Simulation summary

| crystal | space group | system | method | remark | result | experiment |
|---|---|---|---|---|---|---|
| iron (Fe) | - | (001)-cut slab, about 8 Å thick, with cobalt in place of the outermost iron | DFT (LDA) | doubtful: the cells may be in different spin or electronic states, so their differences needn't come from the stated change | net magnetic moment 2.1 μB/atom | - |
| orthorhombic KHg$_{2}$(110) surface | Imma, orthorhombic | film thickness 6.7 Å | revPBE | - | work function 1.3 eV | - |
| hexagonal ordered Hf$_{0.5}$Zr$_{0.5}$N | P-6m2, hexagonal | $\mathrm{C_{N}}$ center (next to 6 Hf), 5.56% C substitution | DFT-PBE | - | lattice constant a 3.175 Å; lattice constant c 16.43 Å; mean distance from the doped site to its 6 nearest neighbours 2.275 Å; change in volume per atom 0.395 % | - |
| orthorhombic Pt$_{3}$Sn | Cmmm, orthorhombic | at a (110) biaxial strain of -1.5% | DFT-r2SCAN | - | density of states within about 0.4 eV of the Fermi level 0.294 states/eV per atom | - |
| Ti2ZnSi | Pmmm | (110) surface, 4.5 Å film | DFT-PBEsol | - | work function 4.4 eV | - |
| alpha-Zr | P63/mmc | (10-10) surface, 16.5 Å film | RPBE | doubtful: it includes the strain energy of another functional's geometry | surface energy 1.5 J/m2 | Zr (α (hcp), P63/mmc): mean surface energy 1.9 J/m² |
| W3MoSe5STe2 | Pm | - | PET-OMat-S+D3(BJ) (machine-learned potential) | - | energy of mixing from W3MoS6Te2 and W3MoSe6Te2 in the Pm structure 6.595 meV/atom | - |
| BaCl2 | - | (001) film, about 9 Å thick, with I for the outermost Cl | DFT-HSE06 | - | electron affinity 1.8 eV | - |
| AlGa$_{5}$Se$_{3}$S$_{3}$ | - | 2D sheet | PET-OMat-S (machine-learned potential) | - | mean in-plane Young's modulus of the sheet 68.45 N/m | - |
| orthorhombic scandium monogermanide (ScGe) | Cmcm, orthorhombic | (001) surface, film thickness 5.6 Å | DFT-PBE | - | density of states within about 0.2 eV of the Fermi level 1.050 states/eV per atom | - |
| InAlSb2 | P3m1 | (11-20) surface, 6.7 Å film | r²SCAN+D4 | - | ionization energy 5.2 eV | - |
| cubic BaHfAl$_{4}$ | F-43m, cubic | - | DFT-PBE | - | lattice constant a 7.986 Å | - |
| CuPt-ordered InSb$_{0.5}$As$_{0.5}$(11-20) surface | - | film thickness 4.5 Å | RPBE | - | ionization energy 4.8 eV | - |
| O3-sodium cobalt oxide | R-3m, rhombohedral | $\mathrm{v_{Na}}$[0] center, 28-atom simulation cell | DFT-PBEsol | - | net spin moment of the cell 1.002 μB; largest spin moment on one atom 0.129 μB | - |
| half-Heusler ScAuSn | - | $\mathrm{Sb_{Sn}}$ center, 1 out of 8 | DFT-PBEsol | - | lattice constant a 6.424 Å; mean distance from the doped site to its 4 nearest neighbours 2.809 Å; change in volume per atom 0.232 % | - |
| tetragonal cupric oxide (CuO) | P4$_{2}$/mmc, tetragonal | (101) surface, film thickness 5.1 Å | DFT-PBEsol | - | mean distance to the nearest neighbour 1.837 Å; distance between the film's outermost nuclei 3.486 Å; shortest distance between two atoms 1.812 Å | - |
| monoclinic ordered HfSi$_{0.5}$Ge$_{1.5}$N$_{4}$ | Cm, monoclinic | - | DFT-PBE | - | mean electron effective mass 0.18 m_e | - |
| B12AsP | R3m | neutral As-on-P antisite, 56-atom cell | DFT-PBEsol | - | computed widest gap near the Fermi level 2.507 eV; computed gap between filled and empty levels 2.507 eV | - |
| Na3Cu2F5 | I4/mmm | - | DFT-PBEsol | - | formation energy -1.9 eV/atom | - |
| IrPtGeSi | Pm | Zn substituting for Pt (10-fold site), under -1.5% of biaxial strain in the (001) plane (on the ordered crystal's own axes), 25% Zn | DFT (LDA) | - | density of states within about 0.4 eV of the Fermi level 0.286 states/eV per atom | - |
| C | I41/amd | neutral C vacancy, under -1% of biaxial strain in the (001) plane, 32-atom cell, from the pure elements | DFT-PBEsol | - | formation energy 6.6 eV | C (graphite, P63/mmc): vacancy formation energy 7 eV (experimental estimate) |
| rhombohedral ScInGa$_{2}$O$_{6}$ | R3, rhombohedral | - | MACE-MPA-0 (machine-learned potential) | - | formation energy -2.3 eV/atom | - |
| TaNbCN | P3m1 | - | DFT-PBE | - | density of states within about 0.4 eV of the Fermi level 0.504 states/eV per atom | - |
| baddeleyite-type TaNO(010) surface | - | film thickness 5.0 Å | BLYP | - | electron affinity 2.2 eV | - |
| tetragonal LaNiSi | I4$_{1}$md, tetragonal | - | DFT-PBE | - | lattice constant a 4.190 Å; lattice constant c 14.02 Å; density 6.090 g/cm³; mean distance to the nearest neighbour 2.607 Å; shortest distance between two atoms 2.371 Å | a = 4.18, c = 14.078 Å (powder XRD) |
| hexagonal PdCo$_{5}$ | P-6m2, hexagonal | - | DFT-PBE | - | lattice constant a 2.570 Å; lattice constant c 12.30 Å | - |
| tetragonal ordered Mg$_{0.5}$Cd$_{0.25}$Zn$_{0.25}$O(110) surface | P4mm, tetragonal | film thickness 11.1 Å | HSE06@PBE | - | ionization energy 5.9 eV | - |
| hexagonal close-packed ruthenium(10-10) surface | - | film thickness 7.0 Å | DFT (LDA) | - | mean distance to the nearest neighbour 2.579 Å; distance between the film's outermost nuclei 5.145 Å; shortest distance between two atoms 2.577 Å | - |
| orthorhombic ordered In$_{0.5}$Ga$_{0.5}$As$_{0.25}$P$_{0.75}$ | Fmm2, orthorhombic | - | DFT-PBEsol | - | mean distance from P to its 4 nearest neighbours 2.457 Å | - |
| wurtzite cadmium selenide(10-10) surface | P6$_{3}$mc, hexagonal | film thickness 11.4 Å | DFT-r2SCAN | - | surface energy 0.3 J/m2 | - |
| monoclinic ordered Mg$_{0.25}$Cd$_{0.25}$Zn$_{0.5}$O | Pm, monoclinic | $\mathrm{N_{O}}$ center (next to 1 Cd, 2 Mg and 1 Zn), 1 out of 16 | DFT-PBEsol | - | computed widest gap near the Fermi level 0.417 eV; computed gap between filled and empty levels 0.186 eV | - |
| Zn5S2Te3 | Cm | neutral Zn vacancy (site 2 of 5), 30-atom cell | DFT-PBEsol | - | mean outward shift of the defect site's first shell of neighbours -0.263 Å; largest shift of a host atom 0.270 Å | - |